Task: estimate the r2SCAN+rVV10 result for Ge2S3Te (P3m1, trigonal) (using the Hf2S3Te cell parameters).
Answer: lowest optical phonon at the zone centre (negative if imaginary) 20.16 cm⁻¹

Task: estimate the r2SCAN+SOC result for Pd2Pt (P-3m1, trigonal).
Answer: volume 15.0 Å³/atom

Task: estimate the HSE03 result for YOs (P63/mmc).
Answer: lowest optical phonon at the zone centre (negative if imaginary) 81.80 cm⁻¹

Q: What does PET-OMat-S (machine-learned potential) give for InLiCs2Cl6 (P-3m1, trigonal) (uniaxial [1-100] strain of -0.75%) (remark: without LO-TO splitting)?
A: The highest zone-center phonon is 309 cm-1.
In the lab, unstrained InLiCs2Cl6 (R-3m) shows a highest zone-centre phonon of 321 cm⁻¹ (powder, Raman).